First-principles data

We ran EAM (force field) on MgFePd6 in P4/mmm (remark: without LO-TO splitting) and found that its highest-frequency Γ mode without LO–TO splitting is 350 1/cm.
We ran PBEsol on BaTiO3 in Amm2 (+3% shear strain between [010] and [100]) and found that its E(ε) − E(0) is 4.294 meV per atom and its shearing stress is 3.615 GPa.
When NaC9H7O7 in P-1 (-1.5% strain applied along the [001] axis) is calculated with HSE06, the calculated bandgap energy is 4.4 eV.
When C14H4Se12 in P-1 (constrained to the C14H4S12 lattice) is calculated with r2SCAN+D3(BJ), the average nearest-neighbor distance is 1.486 Å and the mean distance d_avg of the 2 nearest atoms from the Se site is 1.888 Å.
We ran HSE03 on Ba2Au2Zn in C2/m (+1.6% biaxial strain in the (001) plane, other dimensions held) and found that its electronic density of states near the Fermi level (within about 0.2 eV) is 0.615 states/eV per atom.
We ran r2SCAN+rVV10 on CoPd4In in Cmmm (constrained to the AuPd4In lattice) and found that its electronic density of states near the Fermi level (within about 0.2 eV) is 0.381 states/eV per atom, its electron spin polarization in an energy window around EF is -13.22 % and its highest spin moment of any atom is 2.266 Bohr magnetons.
We ran HSE06 on BaPd2S4 in P21/m ((001)-plane biaxial strain: -0.8%) and found that its calculated bandgap energy is 1.7 eV.
We ran rVV10 on YRh2GaGe in P4/nmm and found that its electronic density of states near the Fermi level (within about 0.2 eV) is 0.627 states/eV per atom.
We ran HSE06 on Bi2SO5 in Cm (under 5 GPa) and found that its calculated bandgap energy is 3.1 eV.
We ran r²SCAN on BaLiBi in P63/mmc and found that its mean atomic volume is 34 Å³/atom.
When Ti2TaS2Se4 in P3m1 is calculated with rev-vdW-DF2, the mean atomic volume is 22 Å³/atom.
We ran r²SCAN on Ti12FeCo3 in C2/m ((001)-plane biaxial strain: -3%) and found that its distance from iron to the furthest atom in its first coordination sphere is 2.756 Å and its out-of-plane strain ε⊥ for the (001) orientation is 2.933 %.
When Ga2AlN2P in P3m1 is calculated with LDA (VWN), the electronic density of states near the Fermi level (within about 0.2 eV) is 0.085 states/eV per atom.
We ran PBEsol on orthorhombic perovskite LaCrO3 (remark: not the ground state) and found that its highest spin moment of any atom is 2.690 Bohr magnetons. Experiment gives it an ordered moment of 2.8 μB (powder, for Cr, neutron diffraction).
When CaPb4Te5 in I4/m is calculated with SCAN (remark: doubtful: it includes the strain energy of another functional's geometry), the E_f is -0.7 eV atom⁻¹.
When Cu5Al4 in I4/mmm is calculated with EAM (force field) (remark: without LO-TO splitting), the highest-frequency Γ mode without LO–TO splitting is 329 1/cm.
When MgNiPt3S5O3 in Cm is calculated with r2SCAN+rVV10, the mean atomic volume is 16 Å³/atom.
When TiMo3 in R-3m ((11-20)-plane biaxial strain: -1.5%) is calculated with SevenNet-0 (machine-learned potential), the E(ε) − E(0) is 3.032 meV per atom and the direction-averaged in-plane stress σip (positive for tension) is -1.908 GPa.
When Eu3HgSTe3 in R3m (+2% biaxial strain in the (11-20) plane) is calculated with PBEsol, the a-axis lattice constant is 4.382 Å, the lattice constant c is 44.07 Å, the mass per unit volume is 7.425 g cm⁻³, the average nearest-neighbor distance is 3.036 Å, the shortest Hg–neighbor distance in the first coordination shell is 3.029 Å and the distance from mercury to the furthest atom in its first coordination sphere is 3.236 Å.
We ran HSE06 on HgZnSe2 in Cm (+0.75% uniaxial strain along [11-20]) and found that its calculated min. direct gap is 0.726 eV, its E(ε) − E(0) is -0.028 meV per atom and its uniaxial stress (tension positive) is 0.419 GPa.
When Fe6Ga2N in P4/mmm is calculated with r²SCAN (remark: doubtful), the mean atomic volume is 12 Å³/atom.
When Hf2CrNi in P4/mmm is calculated with r²SCAN, the net spin moment is 0.4 μB/atom.
When CrAu5 in C2/m is calculated with optB88-vdW, the net spin moment is 0.0 μB/atom.
We ran r²SCAN on K2MnGeF6 in R-3 ((0001)-plane biaxial strain: +1%) and found that its net spin moment is 0.5 μB/atom.
When Cs2KTiF6 in Fm-3m is calculated with r²SCAN, the electronic density of states near the Fermi level (within about 0.2 eV) is 0.827 states/eV per atom, the electron spin polarization in an energy window around EF is 100 % and the highest spin moment of any atom is 0.904 Bohr magnetons.
We ran PBEsol on Ru2Pt2PdMn2Ni in C2/m and found that its aggregate compressional wave velocity VP is 5.565 km s⁻¹, its transverse sound velocity vt of the polycrystalline aggregate is 3.124 km s⁻¹ and its elastic-constant Debye temperature TD is 436.8 K.
When MgSc2Fe in P4/mmm ((001)-plane biaxial strain: +2%) is calculated with HSE06 (remark: doubtful), the E(ε) − E(0) is 7.179 meV per atom.
When Ga2AsTe in P63/mmc is calculated with HSE12, the calculated bandgap energy is 0.0 eV.
We ran revPBE0 on Zn3Pb5S8 in Pm and found that its calculated min. direct gap is 2.870 eV.
When K4Na2SbBi in P-6m2 (-1.2% uniaxial strain along [1-100]) is calculated with HSE06, the calculated bandgap energy is 0.6 eV.
We ran rev-vdW-DF2 on cinnabar (HgS) (under 2 GPa) (remark: doubtful: two programs disagree under rev-vdW-DF2) and found that its calculated min. direct gap is 0.981 eV. Experimentally, HgS (hexagonal, P3121) at ambient pressure has a band gap of 2.0 eV (300 K).
We ran PBEsol on K3Na2AuO2Te in P-4m2 (+1% biaxial strain in the (001) plane) and found that its mean atomic volume is 27 Å³/atom.